According to DFT (r2SCAN), trigonal zirconium tantalum carbide ZrTa₂C₃ in P-3m1 (under biaxial strain of +1.2% in the (0001) plane) has an average volume per atom of 11.9 Å3/atom.

According to DFT (PBE), fluorite-type PtAl₂ has an average volume per atom of 17.5 Å3/atom. In the lab, it shows a volume of 17.20 Å³/atom (diffraction).

According to SevenNet-0+D3(BJ) (machine-learned potential), orthorhombic Sb₂Se₃ in Pnnm has an average volume per atom of 25.8 Å3/atom. In experiments on Sb2Se3 (Pnma), the volume is 26.92 Å³/atom (diffraction).

At the DFT-LDA level, BaCO3 in P63/mmc shows an average volume per atom of 13.0 Å3/atom. In the lab, BaCO3 (Pnma) shows a volume of 15.19 Å³/atom (diffraction).

At the SevenNet-l3i5 (machine-learned potential) level, tetragonal HfSnSi₂O₈ in I-4m2 shows an average volume per atom of 11.0 Å3/atom.

According to MACE-MPA-0 (machine-learned potential), monoclinic Ge₂InSbTe₅ in Cm has an average volume per atom of 31.7 Å3/atom.

At the PBE+D3(BJ) level, monoclinic AlB₇N₆P₂ in Cm shows an average volume per atom of 10.8 Å3/atom.

According to DFT-LDA, α-MnTe in P6₃/mmc has an average volume per atom of 18.3 Å3/atom. In the lab, it shows a volume of 25.20 Å³/atom (diffraction).

According to PET-MAD-S 1.6 (machine-learned potential), rutile-type WO₂ has an average volume per atom of 11.0 Å3/atom. When WO2 (P21/c) is measured, the volume is 11.09 Å³/atom (diffraction).

At the DFT (PBEsol) level, tetragonal lead tin selenide PbSn₄Se₅ in I4/mmm (under biaxial strain of +2.4% in the (001) plane) shows an average volume per atom of 27.9 Å3/atom.

According to DFT (r2SCAN), tetragonal ZrOS has an average volume per atom of 13.8 Å3/atom. As measured, ZrOS (P213) has a volume of 15.40 Å³/atom (diffraction).

At the PBE+D3(BJ) level, trigonal SnNCl in P3m1 (-3% [1-100] uniaxial strain) shows an average volume per atom of 18.5 Å3/atom.